We ran HSE06 on BaGeF6 [R-3] and found that its calculated direct band gap is 8.830 eV, its Voigt–Reuss–Hill shear modulus is 7.33 GPa, its Young's modulus (Voigt–Reuss–Hill average) is 11.36 GPa, its single-crystal elastic constant C11 is 11.76 GPa, its single-crystal elastic constant C12 is -8.71 GPa and its single-crystal elastic constant C13 is 1.51 GPa. We ran HSE06 on Cd5MgSe3Te3 [P3m1] and found that its calculated direct band gap is 1.139 eV and its hole effective mass (harmonic mean over directions) is 0.321 m₀. When KGeSb [P3m1] is calculated with HSE06, the calculated direct band gap is 0.605 eV and the hole effective mass (harmonic mean over directions) is 0.255 m₀. We ran GW (G₀W₀@HSE06) on Mg3ZnO4 [Cmmm] (ε_biax = -1% in the (001) plane) and found that its calculated direct band gap is 6.725 eV. When PbBr3 [C2/m] (+1.12% [100]/[010] shear strain) is calculated with evGW0@PBEsol, the calculated direct band gap is 3.646 eV. When Li4BaSb2 [R-3m] is calculated with r2SCANh, the calculated direct band gap is 1.960 eV. When YAgSeS [P3m1] is calculated with HSEsol, the calculated direct band gap is 2.622 eV. We ran r2SCAN+D3(BJ) on ZrS3 [P21/m] ([100] axis strained uniaxially by -2%) and found that its calculated direct band gap is 1.561 eV. In the lab, unstrained ZrS3 (ZrSe3 type, P21/m) shows a smallest direct gap of 2.57 eV (single crystal, E perpendicular to b, optical absorption). We ran DD-RSH-CAM on CsK2RbAu2P2 [Pm] and found that its calculated direct band gap is 1.938 eV. When BaSbO3 [R3] is calculated with PBEsol, the calculated direct band gap is 2.694 eV. Experiment gives BaSbO3 (breathing-distorted cubic perovskite, Fm-3m) a smallest direct gap of 2.54 eV (powder, 300 K, diffuse reflectance spectroscopy). We ran r2SCAN+D3(BJ)-ATM on Mg2Cd4S3Se3 [P3m1] (ε_biax = +1% in the (0001) plane) and found that its calculated direct band gap is 1.604 eV. We ran QSGW on MgCN2 [R-3m] ([0001] axis strained uniaxially by +1%) and found that its calculated direct band gap is 7.498 eV.